Simulation summary

- PdNi₂InSb (P3m1, No. 156): r2SCAN elastic constant C33 222.9 GPa, elastic constant C44 49.86 GPa, Poisson's ratio (Hill average) 0.337, longitudinal speed of sound in a polycrystal 4.633 km/s, transverse speed of sound in a polycrystal 2.299 km/s, elastic Debye temperature 302.6 K
- La₃CuSnSe₇ (P6₃, No. 173), biaxially strained by +2% in the (0001) plane, cell otherwise fixed: HSE06 calculated band gap 2.3 eV
- PbGe₂Si₅ (Pmm2, No. 25), under an applied pressure of 8 GPa: HSE06 calculated smallest direct gap 0.551 eV
- Gd₃Al₅O₁₂ garnet: PET-OMat-S (machine-learned potential) longitudinal speed of sound in a polycrystal 7.088 km/s, transverse speed of sound in a polycrystal 4.047 km/s, elastic Debye temperature 595.5 K
- SnPtO₄ (Cmmm, No. 65), (100) in-plane biaxial strain of +1.5%: mBEEF volume 12 Å³/atom
- RuNi₅ (Amm2, No. 38), (010) in-plane biaxial strain of +2.4%: PBEsol lattice constant a 4.157 Å, lattice constant b 2.456 Å, lattice constant c 13.29 Å, density 9.656 g/cm³, mean distance to the nearest neighbour 2.456 Å, shortest distance from Ni to its first shell of neighbours 2.456 Å
- SnTaO3 (C2), +1.6% biaxial strain in the (100) plane: r2SCAN calculated band gap 0.0 eV
- Mg₂CdBN₃ (P6₃/mmc, No. 194): AM05 energy of formation -0.6 eV/atom
- VGaF3 (Pm-3m), -1% biaxial strain in the (001) plane: PBEsol+U largest spin moment on one atom 2.716 μB
- Hf4N3 (R-3m), -1.5% biaxial strain in the (0001) plane: r2SCAN lattice constant a 3.155 Å, lattice constant c 31.30 Å, density 13.95 g/cm³, mean distance to the nearest neighbour 2.232 Å, shortest distance from N to its first shell of neighbours 2.209 Å, longest distance from N to its first shell of neighbours 2.268 Å; vs expt.: unstrained Hf4N3 (rhombohedral, R-3m): a = 3.214, c = 31.16 Å
- CrBiTe₂ (R3̄m, No. 166): r²SCAN+rVV10 calculated band gap 0.0 eV
- Tl₂TeS₄ (C2/m, No. 12): PET-OMat-S+D3(BJ) (machine-learned potential) shear modulus (Hill average) 10.00 GPa, Young's modulus (Hill average) 25.55 GPa, Poisson's ratio (Hill average) 0.278
- MnGe (P213): PBEsol lattice constant a 4.681 Å, density 8.264 g/cm³, mean distance to the nearest neighbour 2.385 Å, shortest distance from Ge to its first shell of neighbours 2.385 Å, longest distance from Ge to its first shell of neighbours 2.897 Å; vs expt.: a = 4.769 Å (B20 cubic, 10 K, neutron powder diffraction)
- Rb₂MgIBr₃ (Immm, No. 71), under an applied pressure of 6 GPa: HSE06 calculated smallest direct gap 5.326 eV
- Al₂V₃Mo₂ (C2/m, No. 12), using the Hf₂V₃Mo₂ cell parameters: HSE06 (remark: doubtful: a control may not isolate what it is meant to, or may not be quite as described) density of states within about 0.2 eV of the Fermi level 0.598 states/eV per atom
- TiMnTe₄ (C2/m, No. 12), under an applied pressure of 4 GPa: MS1 net moment 0.6 μB/atom
- PbCdS₂ (P3m1, No. 156), using the PbCdSe₂ cell parameters: LDA (remark: doubtful: a control may not isolate what it is meant to, or may not be quite as described) hole mass (harmonic mean over directions) 0.811 m_e
- MoSnS2Te2 (P-3m1), on the lattice of ZrSnS2Te2: r²SCAN+rVV10 mean distance to the nearest neighbour 2.723 Å, mean distance from the Mo site to its 6 nearest neighbours 2.537 Å
- ZrGaNi6 (P4/mmm): PBEsol density of states within about 0.2 eV of the Fermi level 0.810 states/eV per atom, shear modulus (Hill average) 78.41 GPa, Young's modulus (Hill average) 207.8 GPa, elastic constant C11 323.2 GPa, elastic constant C12 100.1 GPa, elastic constant C13 166.3 GPa
- C2H9N5S7 (P-1): r2SCAN (remark: doubtful) mean electronic relative permittivity 4.646, long-wavelength refractive index (mean over directions) 2.155
- BGa₂Sb₃As₆ (P3m1, No. 156): r²SCAN+D3(BJ) volume 26 Å³/atom
- BiAlO₃ (P2₁/m, No. 11): MACE-MPA-0 (machine-learned potential) energy of formation -2.2 eV/atom
- tetragonal SrHfO₃ (I4/mcm, No. 140): TASK calculated band gap 5.5 eV; vs expt.: SrHfO3 (cubic perovskite, Pm-3m): band gap 6.1 eV
- NaScPb₂O₆ (R3, No. 146): HSE06 volume 13 Å³/atom